Calculated properties

Q: What does DFT-r2SCAN give for silver indium ditelluride (AgInTe2) (space group I-42d)?
A: The calculated smallest valence-to-conduction band separation at the same k-point is 0.55 eV.
Measurements on it find a smallest direct gap of 1.12 eV (300 K, absorption).

Q: What does DFT-r2SCAN give for Li4PtHgGe2 (space group R3m)?
A: The heat of formation is -0.49 eV per atom.

Task: estimate the DFT-r2SCAN result for SmMg4Tl5 (space group P4/m).
Answer: ρ 8.54 g cm⁻³, decomposition energy ΔE_d (compound minus competing phases) 39 meV atom⁻¹ and density of states at the Fermi level 0.45 per eV per atom

Task: estimate the DFT-r2SCAN result for W2CoNiSi2 (space group P2_1/m).
Answer: net magnetic moment μ 0.00 μB/atom

Task: estimate the DFT-r2SCAN result for CsCeS2 (space group R-3m).
Answer: site magnetic moment (max.) 1.00 μB, saturation magnetic polarisation J_s 0.09 T and ferromagnetic stabilization energy relative to the lowest competing magnetic order 0.0 meV per magnetic atom

Q: What does DFT-PBE give for Tb3Pd4Ge4 (space group Immm)?
A: The heat of formation is -0.90 eV per atom.

Q: What does HSE06's gap, shifted by Allen-Heine-Cardona theory (PBEsol) and a learned potential's expansion (of a structure that only it relaxed) give for Sr3PCl3 (space group Pm-3m)?
A: The calculated E_g(300 K) is 2.32 eV.

Q: What does DFT-r2SCAN give for Cs2Fe3As4 (space group Ibam)?
A: The heat of formation is -0.31 eV per atom.

Task: estimate the DFT-HSE06 result for KNbS2 (space group P63/mmc).
Answer: calculated E_g 1.16 eV

Task: estimate the DFT-r2SCAN result for Mn3RhH (space group P6_3/mmc).
Answer: net magnetic moment μ 0.00 μB/atom

Task: estimate the DFT-PBE result for YbMg2Sb2 (space group P-3m1).
Answer: ρ 5.46 g cm⁻³, decomposition energy ΔE_d (compound minus competing phases) -84 meV atom⁻¹, cohesive energy of the solid 2.70 eV per atom and density of states at the Fermi level 0.25 per eV per atom

Q: What does DFT-r2SCAN give for LiLuS2 (space group C2)?
A: The average volume per atom is 19.4 Å^3/atom.

Q: What does r²SCAN+rVV10 give for NaCl-type neptunium monoarsenide?
A: The average volume per atom is 25.8 Å^3/atom.
When it is measured, the volume is 24.67 Å³/atom (diffraction).

Q: What does DFT-r2SCAN give for LaAuGe (space group P63mc)?
A: The ρ is 9.43 g cm⁻³ and the density of states at the Fermi level is 0.18 per eV per atom.

Q: What does HSEsol give for KAuSe2 (space group P4/mbm)?
A: The average volume per atom is 27.2 Å^3/atom.
Measurements on it find a volume of 27.16 Å³/atom (diffraction).

Q: What does DFT-r2SCAN give for CaAg2 (space group P6/mmm)?
A: The net magnetic moment μ is 0.00 μB/atom.

Q: What does r²SCAN+rVV10 give for Pb3Rh2Te3 (space group R-3)?
A: The average volume per atom is 27.3 Å^3/atom.

Q: What does DFT-r2SCAN give for EuPdSn (space group Pnma)?
A: The net magnetic moment μ is 0.00 μB/atom.

Q: What does RPBE give for pyrochlore yttrium dititanate (compare: structure)?
A: The bandgap computed using the RPBE functional is 2.77 eV.

Task: estimate the HSE06+D3 result for Cu3BI6 (space group P1).
Answer: calculated smallest valence-to-conduction band separation at the same k-point 2.61 eV, ρ 5.67 g cm⁻³ and decomposition energy ΔE_d (compound minus competing phases) 54 meV atom⁻¹

Q: What does DFT-r2SCAN give for Na2Ag2ZnTe3 (space group P6_3mc)?
A: The heat of formation is -0.57 eV per atom.

Q: What does DFT-r2SCAN give for iridium monosilicide (IrSi) (space group P2_13)?
A: The ρ is 13.81 g cm⁻³, the decomposition energy ΔE_d (compound minus competing phases) is 131 meV atom⁻¹, the cohesive energy of the solid is 6.50 eV per atom and the density of states at the Fermi level is 0.07 per eV per atom.
Experiment gives IrSi (Pnma) a density of 13.1 g/cm³.

Q: What does DFT-r2SCAN give for Fe3CoB2 (space group Pma2)?
A: The site magnetic moment (max.) is 2.49 μB, the saturation magnetic polarisation J_s is 1.82 T, the abs((N_↑ − N_↓)/(N_↑ + N_↓)) at E_F is 60 % and the ferromagnetic stabilization energy relative to the lowest competing magnetic order is 94 meV per magnetic atom.

Task: estimate the the RPA on formation and cohesion (on PBE's orbitals) result for MgBe2N2 (space group P-3m1).
Answer: E_f (RPA) -1.19 eV per atom and RPA atomization energy per atom 4.66 eV per atom

Q: What does HSEsol give for BeAl2Se4 (space group I-4)?
A: The calculated smallest valence-to-conduction band separation at the same k-point is 3.14 eV, the ρ is 4.13 g cm⁻³ and the decomposition energy ΔE_d (compound minus competing phases) is 13 meV atom⁻¹.

Task: estimate the r²SCAN+rVV10 result for K2Ba3S6 (space group Pmm2).
Answer: net magnetic moment μ 0.00 μB/atom

Q: What does r²SCAN+rVV10 give for Ba2MnS3 (space group Pnma)?
A: The net magnetic moment μ is 0.00 μB/atom.

Task: estimate the DFT-r2SCAN result for La9Ni2Sb3As6 (space group P-3m1).
Answer: K_0 73 GPa

Task: estimate the r²SCAN+rVV10 result for CsRuCl3 (space group Pm-3m).
Answer: site magnetic moment (max.) 1.34 μB, saturation magnetic polarisation J_s 0.16 T, abs((N_↑ − N_↓)/(N_↑ + N_↓)) at E_F 77 % and ferromagnetic stabilization energy relative to the lowest competing magnetic order 69 meV per magnetic atom

Q: What does DFT-r2SCAN give for FeRh2Zn (space group P4/mmm)?
A: The site magnetic moment (max.) is 3.43 μB, the saturation magnetic polarisation J_s is 1.01 T, the abs((N_↑ − N_↓)/(N_↑ + N_↓)) at E_F is 12 % and the ferromagnetic stabilization energy relative to the lowest competing magnetic order is 94 meV per magnetic atom.

Task: estimate the DFT-r2SCAN result for MnIrPt (space group P4mm).
Answer: site magnetic moment (max.) 3.96 μB, saturation magnetic polarisation J_s 0.00 T, abs((N_↑ − N_↓)/(N_↑ + N_↓)) at E_F 0.0 % and ferromagnetic stabilization energy relative to the lowest competing magnetic order -265 meV per magnetic atom

Q: What does DFT-r2SCAN give for Th3BC (space group C2/m)?
A: The average volume per atom is 22.3 Å^3/atom.